Calculations on Mg$_{6}$TlGaN (F$\bar{4}$3m) with optPBE-vdW yield a heat of formation of -0.27 eV/atom. Calculations on Cu$_{2}$ZnSiS$_{2}$Se$_{2}$ (C2) with MACE-MPA-0 (machine-learned potential) yield a heat of formation of -0.48 eV/atom. With DFT (r2SCAN), we obtain for Li2MgSnSe4 (I-4) a heat of formation of -1.10 eV/atom. Calculations on RbK2TlBr4 (#10) with DFT (r2SCAN) yield a heat of formation of -1.82 eV/atom. Calculations on SnHg$_{4}$Se$_{5}$ (I$\bar{4}$) with AM05 (remark: doubtful: it includes the strain energy of another functional's geometry) yield a heat of formation of -0.20 eV/atom. With RPA@r2SCAN, we obtain for LiAlO$_{2}$ (lithium aluminate) (I$\bar{4}$2d) a heat of formation of -3.01 eV/atom. When LiAlO2 (P41212) is measured, the formation enthalpy is -1190 kJ/mol (298 K, Kubaschewski's thermochemical tables). Calculations on Zr3HfAl8 (P3m1) with BEEF-vdW yield a heat of formation of -0.53 eV/atom. With hybrid DFT (HSE06), we obtain for Ga$_{2}$AlNSb$_{2}$ (I$\bar{4}$m2) a heat of formation of 0.52 eV/atom. Calculations on Al$_{5}$Bi$_{3}$Se$_{3}$ (Pmm2) with DFT (r2SCAN) yield a heat of formation of -0.40 eV/atom. Calculations on NbPd (Pmma) with DFT (PBEsol) yield a heat of formation of -0.31 eV/atom. Calculations on LiCaIrH6 (F-43m) with DFT (r2SCAN) yield a heat of formation of -0.65 eV/atom. Calculations on Hg$_{4}$CdSeTe$_{4}$ (R3m) with DFT (PBEsol) yield a heat of formation of -0.20 eV/atom. Calculations on BaIn$_{2}$O$_{4}$ (I4$_{1}$/amd) with SevenNet-l3i5 (machine-learned potential) yield a heat of formation of -1.85 eV/atom. With DFT (r2SCAN), we obtain for Ca$_{4}$N$_{2}$HBr (R$\bar{3}$m) a heat of formation of -1.31 eV/atom. Calculations on Ga$_{3}$PNSb (Cm) with SevenNet-0 (machine-learned potential) yield a heat of formation of -0.06 eV/atom. With hybrid DFT (HSE06), we obtain for ZrAu$_{5}$P (P4/mmm) a heat of formation of -0.04 eV/atom. With DFT (LDA), we obtain for PtCu2In (P4/mmm) a heat of formation of -0.21 eV/atom. Calculations on ordered W$_{3}$Ge$_{0.5}$Si$_{0.5}$ (Pm$\bar{3}$) with DFT (PBEsol) yield a heat of formation of 0.00 eV/atom. Calculations on Sr2Ca4TeSe4S (C2) with DFT (PBEsol) yield a heat of formation of -1.99 eV/atom. With hybrid DFT (HSE06), we obtain for HfMoSe2Te2 (#187) (remark: doubtful: it includes the strain energy of another functional's geometry) a heat of formation of -0.59 eV/atom. Calculations on YNaSSe (Cmmm) with r2SCAN+SOC yield a heat of formation of -1.97 eV/atom. With rev-vdW-DF2, we obtain for Zr4InAl (P-6m2) (remark: doubtful: it includes the strain energy of another functional's geometry) a heat of formation of -0.31 eV/atom. With DFT (r2SCAN), we obtain for BaCuGa (P$\bar{6}$m2) a heat of formation of -0.22 eV/atom. Calculations on TiRu$_{2}$NiAl$_{2}$ (Cmmm) with r2SCAN+rVV10 yield a heat of formation of -0.78 eV/atom. With DFT (r2SCAN), we obtain for Zr2PdAs3 (P-4m2) a heat of formation of -0.94 eV/atom. Calculations on Pt$_{2}$Ge$_{3}$SeTe$_{4}$ (Imm2) with DFT (r2SCAN) yield a heat of formation of -0.05 eV/atom. With DFT (PBEsol), we obtain for V$_{3}$NbN$_{4}$ (I4/mmm) a heat of formation of -1.13 eV/atom. With DFT (LDA), we obtain for Mg4Rh3Ir (R-3m) a heat of formation of -0.38 eV/atom. With r2SCAN+D3(BJ), we obtain for HfSnSe$_{3}$Te (P3m1) a heat of formation of -0.85 eV/atom. Calculations on Ba$_{2}$TiPdO$_{6}$ (Fm$\bar{3}$m) with DFT (r2SCAN) yield a heat of formation of -2.50 eV/atom. With r2SCAN+rVV10, we obtain for CaMoB$_{4}$ (P6/mmm) a heat of formation of -0.41 eV/atom. With DFT (PBEsol), we obtain for CaZn2SnSi (I-4m2) a heat of formation of -0.22 eV/atom.